{"formula": "hexagonal PdCo5", "sg": "P-6m2", "xc": "r2SCAN meta-GGA", "total magnetic moment per atom [Bohr magnetons per atom]": 1.55}
{"formula": "tetragonal RuNi", "sg": "P4/mmm", "xc": "PW91", "density of states within about 0.2 eV of the Fermi energy [states/eV per atom]": 1.390, "mean Fermi velocity ⟨vF⟩ [10⁵ m/s]": 3.726}
{"formula": "hexagonal ordered W0.5Mo0.5Se2", "sg": "P-6m2", "xc": "GW (G0W0 from PBEsol)", "calculated direct gap Eg,dir [eV]": 1.757, "lab value": "W0.5Mo0.5Se2 (alloy, P63/mmc): smallest direct gap = 1.6 eV (80 K, reflectance)"}
{"formula": "rhombohedral Cr2Sb3Nb3O14", "sg": "R-3m", "xc": "PBE+U", "formation energy per atom [eV atom⁻¹]": -2.19}
{"formula": "monoclinic ordered PdGe0.5Si0.5", "sg": "P21/m", "case": "+2.25% uniaxial strain along [010], other dimensions held", "xc": "RPBE", "density of states within about 0.2 eV of the Fermi energy [states/eV per atom]": 0.284}
{"formula": "tetragonal La2O2Te (lanthanum oxytelluride)", "sg": "I4/mmm", "xc": "GW (G0W0 from PBEsol)", "calculated band gap [eV]": 3.13}
{"formula": "orthorhombic Hf2MoMnAl2", "sg": "Amm2", "case": "+2% biaxial strain in the (010) plane, other dimensions held", "xc": "DFT (PBE)", "mean nearest-neighbour distance [Å]": 2.734, "minimum first-shell coordination distance d_min of Mo [Å]": 2.536, "largest Mo–ligand distance in the first coordination shell [Å]": 3.095}
{"formula": "hexagonal ZrTaN2", "sg": "P-6m2", "case": "-2.25% uniaxial strain along [11-20], other dimensions held", "xc": "PET-MAD-S 1.6 (machine-learned potential)", "total energy per atom referenced to zero strain [meV/atom]": 9.199, "uniaxial stress (tension positive) [GPa]": -12.10}
{"formula": "trigonal ordered Sn0.5Si0.5S2", "sg": "P3m1", "xc": "PBE+D3(BJ)", "effective mass of electrons [m₀]": 0.44}
{"formula": "orthorhombic ordered Ge0.5Si0.5O2", "sg": "Cmmm", "case": "-1.6% uniaxial strain along [100]", "xc": "GLLB-SC", "effective mass of electrons [m₀]": 0.39}
{"formula": "orthorhombic SiPBr", "sg": "Ima2", "xc": "GW (G0W0 from PBEsol)", "calculated band gap [eV]": 1.94}
{"formula": "B20 manganese monosilicide", "sg": "P213", "case": "+1.6% uniaxial strain along [111]", "xc": "r2SCAN meta-GGA", "remark": "doubtful: the run may have ended in a false, metastable or unconverged electronic or spin state", "density of states within about 0.2 eV of the Fermi energy [states/eV per atom]": 0.472, "spin polarisation near the Fermi level [%]": 3.65, "maximum site-projected spin moment [μ_B]": 2.163, "lab value": "unstrained MnSi (P213): ordered moment = 0.4 μB (for Mn, roughly, in the limit of 0 K)"}
{"formula": "orthorhombic Mg5ZnO6", "sg": "Cmmm", "xc": "optB88-vdW", "volume [Å3/atom]": 9.8}
{"formula": "orthorhombic Zr2MoRu3Si3", "sg": "Amm2", "xc": "r2SCAN meta-GGA", "volume [Å3/atom]": 15.2}
{"formula": "trigonal Ti3ReS5Se3", "sg": "P3m1", "xc": "PBE+D3(BJ)", "volume [Å3/atom]": 19.1}
{"formula": "trigonal TaSiCSn", "sg": "P3m1", "xc": "DFT (PBEsol)", "ρ_calc [g cm⁻³]": 8.582, "mean nearest-neighbour distance [Å]": 2.177, "length of lattice vector a [Å]": 3.142, "unit cell dimension c [Å]": 23.06, "d_avg (Ta site to first-shell neighbours) [Å]": 2.776}
{"formula": "tetragonal NbAg", "sg": "P4/nmm", "case": "-0.5% biaxial strain in the (001) plane", "xc": "r2SCAN meta-GGA", "calculated band gap [eV]": 0.00}
{"formula": "ScV2N2Br", "sg": "P-6m2", "case": "+1.5% uniaxial strain along [1-100]", "xc": "PW91", "density of states within about 0.2 eV of the Fermi energy [states/eV per atom]": 0.778, "total energy per atom referenced to zero strain [meV/atom]": 1.974, "uniaxial stress (tension positive) [GPa]": 3.489}
{"formula": "Ca5V2Bi6", "sg": "Pbam", "xc": "DFT (PBE)", "calculated E_CBM − E_VBM over the mesh k-points only (may exceed the true Eg, taken as 0 if below 0.1 eV) [eV]": 0.00}
{"formula": "SeBr", "sg": "Aea2", "case": "at 4 GPa", "xc": "rev-vdW-DF2", "harmonic mean of the directional hole effective masses [m₀]": 0.384}
{"formula": "Ba2CaIrO6", "sg": "Fm-3m", "case": "+0.8% uniaxial strain along [001]", "xc": "r2SCAN meta-GGA", "remark": "not the ground state", "maximum site-projected spin moment [μ_B]": 0.000}
{"formula": "trigonal AuGaS2", "sg": "P3m1", "xc": "MACE-MPA-0 (machine-learned potential)", "remark": "without LO-TO splitting", "highest-frequency Γ mode without LO–TO splitting [cm⁻¹]": 331}
{"formula": "tetragonal SrHfO3", "sg": "I4/mcm", "case": "at 2.5 GPa", "xc": "r2SCAN meta-GGA", "volume [Å3/atom]": 13.4}
{"formula": "cubic LiPt7", "sg": "Fm-3m", "xc": "r2SCAN meta-GGA", "volume [Å3/atom]": 14.8, "lab value": "volume = 14.41 Å³/atom (diffraction)"}
{"formula": "alpha-tin", "case": "+1% biaxial strain in the (111) plane", "xc": "MACE-MPA-0 (machine-learned potential)", "volume [Å3/atom]": 36.1, "lab value": "unstrained Sn (Fd-3m): volume = 34.19 Å³/atom (diffraction)"}
{"formula": "GaAlP2", "sg": "P3m1", "case": "-1.5% uniaxial strain along [0001]", "xc": "DFT-LDA", "length of lattice vector a [Å]": 3.833, "unit cell dimension c [Å]": 6.201, "ρ_calc [g cm⁻³]": 3.339, "mean nearest-neighbour distance [Å]": 2.335, "minimum first-shell coordination distance d_min of P [Å]": 2.329, "largest P–ligand distance in the first coordination shell [Å]": 2.346}
{"formula": "monoclinic AgZn2GaO4", "sg": "P2/m", "xc": "HSE06@PBE", "calculated band gap [eV]": 1.91}
{"formula": "Ti5Ga4", "sg": "P63/mcm", "case": "-0.8% biaxial strain in the (0001) plane", "xc": "r2SCAN meta-GGA", "density of states within about 0.4 eV of the Fermi energy [states/eV per atom]": 0.976, "total energy per atom referenced to zero strain [meV/atom]": 1.778, "mean in-plane normal stress in the tension-positive convention [GPa]": -2.382}
{"formula": "rhombohedral HgTiO3 (mercury titanate)", "sg": "R-3c", "case": "-2% uniaxial strain along [1-100]", "xc": "DFT (PBEsol)", "mean strain normal to the load axis [%]": 0.715}
{"formula": "Sc3FeBC3", "sg": "Cm", "xc": "DFT (PBE)", "formation energy per atom [eV atom⁻¹]": -0.46}
{"formula": "YGa3", "sg": "Pm-3m", "xc": "DFT (PBEsol)", "density of states within about 0.2 eV of the Fermi energy [states/eV per atom]": 0.403}
{"formula": "tetragonal ordered Zr0.5Ti0.5Se2", "sg": "P-4m2", "case": "at 3 GPa", "xc": "PET-OMAD-S (machine-learned potential)", "volume [Å3/atom]": 21.2, "lab value": "Zr0.5Ti0.5Se2 (P2/m) at ambient pressure: volume = 23.13 Å³/atom (diffraction)"}